1. orthorhombic TiVGe2 [Pmmm], 4.5 GPa: DFT-PBE mean atomic volume 14.9 Å³/atom
2. trigonal ordered HgS0.5Se0.5 [P3m1]: DFT (LDA) mean atomic volume 26.6 Å³/atom
3. orthorhombic Al3BN4 [Cmc21]: DFT-r2SCAN lowest zone-centre optic mode frequency (negative when imaginary) 239.5 cm-1, ⟨ε∞⟩ 4.428, static refractive index n(0) averaged over directions 2.104
4. rhombohedral ordered InP0.2Sb0.8 [R3m], -2.25% [0001] uniaxial strain: DFT-PBE length of lattice vector a 4.625 Å, c lattice constant 55.09 Å, ρ 5.332 g/cm^3, mean NN distance 2.770 Å, smallest first-neighbour distance of phosphorus 2.568 Å, first-shell P bond distance (max.) 2.744 Å
5. full-Heusler VFe2Al, -4.5% uniaxial deformation along [001], cell otherwise fixed: DFT-PBEsol lowest zone-centre optic mode frequency (negative when imaginary) 252.2 cm-1
6. orthorhombic Zr4CN3 [Cmmm], -2% [001] uniaxial strain: DFT-PBEsol density of states within about 0.2 eV of the Fermi energy 0.278 states/eV per atom
7. triclinic CuWO4 [P-1], +1% [010] uniaxial strain: DFT-PBE mean atomic volume 11.9 Å³/atom; vs measured: unstrained CuWO4 (P-1): volume = 11.10 Å³/atom (diffraction)
8. demicheleite-(Cl) (BiSCl) [Pnma], -4.5% [010] uniaxial strain: PBE+D3(BJ) length of lattice vector a 7.824 Å, b 3.808 Å, c lattice constant 9.999 Å, ρ 6.165 g/cm^3, mean NN distance 2.742 Å, smallest first-neighbour distance of bismuth 2.650 Å; vs measured: BiSCl (Pnma): a = 7.7, b = 4, c = 9.87 Å (diffraction, on the paper's own axes); unstrained BiSCl (Pnma): density = 6.04 g/cm³ (298 K, X-ray)
9. monoclinic WMo3S3Te5 [Pm], 4 GPa: GLLB-SC conduction-band effective mass 0.52 m₀
10. tetragonal Rb6BiAs [P4/mmm], 6 GPa: DFT-PBE conduction-band effective mass 0.14 m₀
11. cubic Sn3N4 [I-43d]: DFT-r2SCAN calculated minimum direct band gap 0.561 eV; vs measured: Sn3N4 (γ, spinel, Fd-3m): band gap = 1.6 eV (direct, approximate)
12. orthorhombic FePt [Imm2], shear strain of +3.6% between the [100] and [010] directions: MACE-MPA-0 (machine-learned potential) strain energy Es 7.149 meV per atom, tangential stress 4.507 GPa